| compound | symmetry | system | functional | remark | calculated E_g (direct) [eV] | measured |
|---|---|---|---|---|---|---|
| YTaO4 | P2/c | - | DFT-PBEsol | - | 4.458 | YTaO4 (C2/c): optical gap = 5.0 eV (single crystal, absorption edge from Tauc plots of polarized transmittance) |
| MgO3Zn2 | No. 8 | - | DFT-PBEsol | - | 1.359 | MgO3Zn2 (alloy, P63mc): band gap = 3.99 eV (film, optical transmission) |
| perovskite KZnF3 | Pm-3m | - | DFT-PBEsol | - | 5.536 | - |
| Al2MgS4 | No. 227 | under biaxial strain of -0.5% in the (001) plane | DFT-HSE06 | - | 3.514 | Al2MgS4 (Pnma): optical gap = 4.33 eV (at 13 K, by optical absorption, on a single crystal) |
| MoSe4Te4W3 | No. 156 | -3% (0001) biaxial strain, out-of-plane dimension fixed | HSE06@PBE | - | 1.450 | - |
| orthorhombic S2Si | No. 72 | - | PBE+D3(BJ) | - | 2.997 | - |
| calcite-type InBO3 | R-3c | -4.5% biaxial strain in the (10-10) plane, other dimensions held | HSE06@PBE | - | 6.024 | - |
| O4ScTa | No. 65 | under biaxial strain of -0.8% in the (001) plane | DFT-PBEsol | - | 2.560 | - |
| As3GaIn2 | No. 44 | at the lattice parameters of In2GaP3 | DFT-PBEsol | - | 0.381 | - |
| S3Sb2 | - | two-dimensional crystal | HSEsol | - | 1.900 | - |
| O3SnZn | No. 155 | at 10 gigapascals | DFT-PBEsol | - | 1.421 | O3SnZn (R-3) at ambient pressure: band gap = 3.7 eV (powder, optical absorption) |
| O3PbTi | No. 99 | - | HSEsol | - | 3.448 | - |
| ordered W0.75Mo0.25O3 | No. 107 | -2.4% [110] uniaxial strain | HSE06@PBE | - | 1.976 | - |
| ordered Hf0.75Zr0.25O2 | No. 115 | at 12 gigapascals | HSE03 | - | 5.803 | - |
| MgN2Sn | No. 160 | - | HSEsol | - | 0.645 | MgN2Sn (alloy, Fm-3m): band gap = 2.3 eV |
| GeO6PbSi | No. 3 | - | DFT-r2SCAN | - | 2.200 | - |
| CdO8W2Zn | No. 3 | - | DFT-PBE | - | 3.000 | - |
| ordered AlP0.5As0.5 | No. 156 | +1% [0001] uniaxial strain | HSE06@PBE | - | 2.916 | - |
| pyrochlore Ge2In2O7 | - | - | PBE+D3 | - | 1.134 | Ge2In2O7 (C2/m): band gap = 4.43 eV |
| ordered Zr0.25Ti0.75O2 | No. 1 | +1% (001) biaxial strain, out-of-plane dimension fixed | DFT-PBE | - | 2.679 | - |
| LiAgTa2O6 | R32 | - | DFT-PBEsol | - | 1.934 | - |
| Co2GeS2Se | No. 4 | under biaxial strain of +1.2% in the (010) plane | DFT (LDA) | doubtful: the gap is so narrow that the bands may be crossed or inverted | 0.512 | - |
| ordered Mg0.5Zn0.5O | No. 122 | under biaxial strain of +1% in the (100) plane | PBE+D3 | - | 2.020 | Mg0.5Zn0.5O (alloy, P63mc): band gap = 4.5 eV (film) |
| O6Pb2SnTi | No. 123 | - | HSEsol | - | 3.406 | - |